Computed values

MgMo3Se4 (#2); HSE06; theoretical bandgap 1.95 eV
Pb17BiTi6O36 (#8); r2SCAN+rVV10; theoretical bandgap 0.95 eV
bismuthinite (Bi2S3) (Pnma); DD-r2SCANH with spin-orbit coupling; theoretical bandgap 1.48 eV [experimental value: band gap 1.3 eV (direct)]
Lu3GeNb3WO16 (#1); r2SCANh; theoretical bandgap 2.54 eV
Li2CdCl4 (#227); DD-r2SCANH with spin-orbit coupling; theoretical bandgap 6.83 eV
Pt3Ru2IrO12 (#65); r2SCAN; theoretical bandgap 0.00 eV
Ti6NiPd (F4132); r2SCAN; theoretical bandgap 0.00 eV
Na3SbTe3 (#198); HSE06; theoretical bandgap 2.07 eV
SrCa(O2)2 (C2); r2SCANh; theoretical bandgap 4.71 eV
Ca3YO3N (#121); HSE06; theoretical bandgap 3.27 eV
Na2Si2O5 (P2/c); r2SCAN+rVV10; theoretical bandgap 5.05 eV
kesterite Cu2ZnSiS4; HSE06; theoretical bandgap 2.99 eV [experimental value: Cu2ZnSiS4 (α, orthorhombic): band gap 3.25 eV]
BeGa2GeAs4 (I-42m); evGW0; theoretical bandgap 1.64 eV
ordered Cd0.5Zn0.5SiP2 (#82); HSE06; theoretical bandgap 2.12 eV
Zn3V2O8 (#14); HSE06; theoretical bandgap 4.73 eV [experimental value: Zn3V2O8 (Cmce): band gap 2.96 eV (powder, UV-vis absorption edge with integrating sphere)]
CaGeO3 (#15); r2SCAN; theoretical bandgap 3.83 eV
Ga2Cr11S16 (C2/m); HSE06; theoretical bandgap 0.00 eV
Li2Al2W3TeO16 (Cmm2); r2SCAN; theoretical bandgap 2.13 eV
Cd2HfSiO6 (#14); DD-r2SCANH with spin-orbit coupling; theoretical bandgap 4.85 eV
Bi3O4I (#123); DD-RSH-CAM with spin-orbit coupling; theoretical bandgap 2.16 eV
Ca4SnSe2S3 (#129); r2SCAN; theoretical bandgap 0.35 eV
K27NaLi4Si32 (#146); HSE06; theoretical bandgap 2.15 eV
Zn3SiAs2S2 (#115); r2SCAN; theoretical bandgap 1.14 eV
Li6SrHf2Zr2N8 (#166); HSE06; theoretical bandgap 1.85 eV
Ir (#12), NSP calculation; r2SCAN; theoretical bandgap 0.00 eV [experimental value: Ir (fcc, Fm-3m): band gap 0 eV (a metal, no gap)]
LiAgHgGeSe4 (#82); HSE06; theoretical bandgap 1.33 eV
AgCu3In4Te8 (P1); HSE06; theoretical bandgap 1.00 eV
Ga6Al10B (R3m); r2SCAN; theoretical bandgap 0.00 eV
NdTm3S6 (#11); HSE06 (remark: 4f levels left out); theoretical bandgap 1.79 eV
ThNi7 (#164); r2SCAN; theoretical bandgap 0.00 eV
Zr5CTe3 (#12), NSP calculation; r2SCAN; theoretical bandgap 0.00 eV
Mg2Hf4TiNbN8 (#139); r2SCAN; theoretical bandgap 0.00 eV